PoTe2 in P-3m1 / optB86b-vdW / volume per atom: 34 Å^3/atom
monoclinic F5SrV in P2_1/c / r²SCAN+U / volume per atom: 13 Å^3/atom [observed: volume = 13.46 Å³/atom (diffraction)]
rhombohedral O4Si12ThY2 in R-3m / r2SCAN meta-GGA / volume per atom: 18 Å^3/atom
trigonal AlLi8N in P3m1, NSP calculation / r2SCAN meta-GGA / volume per atom: 19 Å^3/atom
tetragonal As4FeGa3 in P-4m2 / r2SCAN meta-GGA / volume per atom: 22 Å^3/atom
MgAlIrS4 in Imma / r2SCAN meta-GGA / volume per atom: 19 Å^3/atom
tetragonal PtTiV2 in P4_2/mmc / r2SCAN meta-GGA / volume per atom: 14 Å^3/atom
orthorhombic B2Ni2TaW in Pmn2_1 / r2SCAN meta-GGA / volume per atom: 11 Å^3/atom
orthorhombic CrO12Sr4V3 in Cmmm / r²SCAN+U / volume per atom: 11 Å^3/atom
orthorhombic BiRhSm in Pnma / r2SCAN meta-GGA / volume per atom: 23 Å^3/atom
orthorhombic selenium dichloride (SeCl2) in P2_12_12_1 / r²SCAN+D4 / volume per atom: 29 Å^3/atom
tetragonal Ba4O5Sr in I4/mmm / HSE06 hybrid DFT / volume per atom: 20 Å^3/atom
hexagonal AlMoO3 in P-6m2 / r²SCAN+U / volume per atom: 11 Å^3/atom
tetragonal Mg3P2Pd in P-4m2 / r2SCAN meta-GGA / volume per atom: 18 Å^3/atom
orthorhombic BaO48Pb14SnTi16 in Pmm2 / r2SCAN meta-GGA / volume per atom: 13 Å^3/atom
tetragonal germanium diarsenide (GeAs2) in P-42_1m / r2SCAN meta-GGA / volume per atom: 25 Å^3/atom
VBO4 in P21 / r2SCAN meta-GGA / volume per atom: 14 Å^3/atom
Ta2Co21B6 in Fm-3m / r2SCAN meta-GGA / volume per atom: 10 Å^3/atom
tetragonal Al2SSi in I-42d / HSE06 hybrid DFT / volume per atom: 22 Å^3/atom
CoO2 in Pbcn / r2SCAN meta-GGA / volume per atom: 8 Å^3/atom [observed: CoO2 (Cm): volume = 10.12 Å³/atom (diffraction)]
tetragonal Bi3Cl16Li3PbZn in P-4 / r²SCAN+rVV10 / volume per atom: 24 Å^3/atom
monoclinic O9TlV3 in Cc / r²SCAN+rVV10 / volume per atom: 17 Å^3/atom
triclinic Mo7O30Sm7 in P-1 / r²SCAN+U / volume per atom: 13 Å^3/atom
monoclinic O5SeW in P2_1/c / r²SCAN+D4 / volume per atom: 14 Å^3/atom